First-principles data

crystal  symmetry  functional  mean atomic volume [Å³ per atom]  lab value
HfWO4  Cmmm  RPBE  12.4  -
ordered Al0.75Ga0.25Sb  P-43m  DFT-PBE  30.2  -
low quartz (SiO2)  -  DFT-PBE  13.4  volume = 13.03 Å³/atom (diffraction)
ordered Mg0.5Cd0.5O  P-4m2  RPBE  14.9  -
ordered AuMg0.5Zn0.5Pt4  Cm  DFT-PBEsol  15.3  -
chalcopyrite LiGaTe2  I-42d  CHGNet 0.3.0 (machine-learned potential)  30.2  -
Ti2V2CN  C2/m  MACE-MPA-0 (machine-learned potential)  11.8  -
CoCuGeSi  Pmn2_1  DFT-PBE  13.3  -
ordered Hf0.25Zr0.25Ti0.5O2  P1  MACE-MPA-0 (machine-learned potential)  11.2  -
NaCl-type RbH  -  PBEsol+D3(BJ)  24.6  volume = 27.35 Å³/atom (298 K, diffraction)
cubic WO3  -  DFT (r2SCAN)  13.8  WO3 (P21/c): volume = 13.22 Å³/atom (diffraction)
2H-CdI2  -  PBE+D3(BJ)  35.4  CdI2 (P3m1): volume = 35.48 Å³/atom (diffraction)